PBEsol gives a (11-20)-oriented GaAlO3 surface [R-3, no. 148] (thickness t = 7.3 Å) an E_vac − E_CBM of 4.72 eV.
As measured, the (110) surface of ZnSe (F-43m) has an electron affinity of 4.12 eV ((110) face, photoemission ionisation energy minus band gap). HSE06 gives a (110)-oriented cubic zinc(II) selenide surface (thickness t = 8.1 Å) an E_vac − E_CBM of 3.48 eV.
LDA predicts that a sheet of BiSb5Te9 [Cm] (2 layers) has an E_vac − E_CBM of 4.65 eV.
PBEsol gives the (100) surface of HfGeO4 [Cmmm] (13.1 Å film) an E_vac − E_CBM of 6.70 eV.
PBEsol gives a (111)-oriented vacancy-ordered double perovskite cesium hexachlorotellurate surface (thickness t = 18.1 Å) an E_vac − E_CBM of 3.43 eV.
rSCAN gives a (11-20)-oriented CuPt-ordered In2PAs surface (thickness t = 8.4 Å) an E_vac − E_CBM of 4.01 eV.
HSE06@PBE gives the (101) surface of BaSrCl4 [P4/mmm] (4.1 Å film) an E_vac − E_CBM of 1.75 eV.
HSE06@PBE gives a (100)-oriented PbFCl-type BaFI surface (thickness t = 9.2 Å) an E_vac − E_CBM of 1.26 eV.
LDA predicts that a (010)-oriented In3PAsSb surface [Cm, no. 8] (thickness t = 4.4 Å) has an E_vac − E_CBM of 3.81 eV.
PBE predicts that a (110)-oriented surface of HfSiO4 (hafnium orthosilicate) [F-43m, no. 216] (thickness t = 8.7 Å) has an E_vac − E_CBM of 5.14 eV.
As measured, K3Sb (cubic, Fm-3m) has an electron affinity of 0.9 eV (p-type). HSE06@PBE predicts that a (110)-oriented cubic tripotassium antimonide surface (thickness t = 5.9 Å) has an E_vac − E_CBM of 1.88 eV.
PBE+D3(BJ) predicts that a sheet of GaS [R-3m] (3 layers) has an E_vac − E_CBM of 3.88 eV.
In experiments on MgO (Fm-3m), the electron affinity is 0.85 eV. PBE predicts that a (001)-oriented rock-salt magnesia surface (thickness t = 17.0 Å) has an E_vac − E_CBM of 1.59 eV.
In experiments on La2O3 (P-3m1), the electron affinity is 1.9 eV. PBE predicts that a (0001)-oriented hexagonal lanthanum(III) oxide surface [P-3m1, no. 164] (thickness t = 12.1 Å) has an E_vac − E_CBM of 1.30 eV.
PBE predicts that a nanosheet of In3GaSe4 (remark: doubtful) has an E_vac − E_CBM of 4.53 eV.
HSE06@PBE gives a (11-20)-oriented CdZnSe2 surface [P3m1, no. 156] (thickness t = 4.1 Å) an E_vac − E_CBM of 3.36 eV.
PBE+rVV10L gives the (110) surface of Pb3SeTe2 [I4/mmm] (6.3 Å film) an E_vac − E_CBM of 3.38 eV.
PBE+D3 predicts that a (010)-oriented Hg2ZnTe3 surface [Imm2, no. 44] (thickness t = 6.9 Å) has an E_vac − E_CBM of 3.79 eV.
PBE predicts that a (010)-oriented surface of Li2HfO3 (lithium metahafnate) [C2/c, no. 15] (thickness t = 8.9 Å) has an E_vac − E_CBM of 2.30 eV.
In the lab, Si3N4 (amorphous) shows an electron affinity of 2.1 eV. HSE06 predicts that a (0001)-oriented β-trisilicon tetranitride surface (thickness t = 4.4 Å) has an E_vac − E_CBM of 4.10 eV.
r2SCAN predicts that a nanosheet of BiSbTe3 has an E_vac − E_CBM of 4.19 eV.
Measurements on Al2O3 (phase not stated) find an electron affinity of 1.35 eV. PBEsol gives a (11-20)-oriented surface of Al2O3 (aluminium oxide) [R3m, no. 160] (thickness t = 4.5 Å) an E_vac − E_CBM of 3.52 eV.
Experiment gives MoS2 (P63/mmc) an electron affinity of 4 eV. r²SCAN+D3(BJ) gives a nanosheet of 3R-molybdenum(IV) sulfide [R3m, no. 160] (1 monolayer) an E_vac − E_CBM of 4.33 eV.
Experimentally, ZrO2 (phase not stated) has an electron affinity of 2.5 eV. r2SCAN gives a (100)-oriented ferroelectric orthorhombic zirconium oxide surface (thickness t = 10.5 Å) an E_vac − E_CBM of 3.63 eV.
HSE06 predicts that a (11-20)-oriented YScAlN3 surface [P3m1, no. 156] (thickness t = 9.5 Å) has an E_vac − E_CBM of 1.73 eV.
PBE gives a (11-20)-oriented GeSi2 surface [P3m1, no. 156] (hydrogen-terminated film, 7.8 Å thick) an E_vac − E_CBM of 3.42 eV.
PBE+D3(BJ) predicts that a nanosheet of ZrSnSSe3 [Cm, no. 8] (2 layers thick) (remark: doubtful) has an E_vac − E_CBM of 5.32 eV.
PBE0@PBE gives the (111) surface of Cs2SnI6 [Fm-3m] (20.9 Å film) an E_vac − E_CBM of 4.95 eV.
PBE+D4 predicts that a (11-20)-oriented LiAgF2 surface [P63/mmc, no. 194] (thickness t = 5.9 Å) has an E_vac − E_CBM of 4.38 eV.
PBE+D3(BJ) predicts that a (11-20)-oriented RbO3Cl surface [R3m, no. 160] (thickness t = 12.1 Å) has an E_vac − E_CBM of 1.12 eV.
PBE+D3(BJ) predicts that a nanosheet of PtSSe [P21/m, no. 11] (3 layers thick) has an E_vac − E_CBM of 4.74 eV.
Experiment gives GeSe (Pnma) an electron affinity of 4.27 eV (ionisation energy less the band gap). LDA predicts that a nanosheet of alpha-germanium monoselenide (3 layers thick) has an E_vac − E_CBM of 3.85 eV.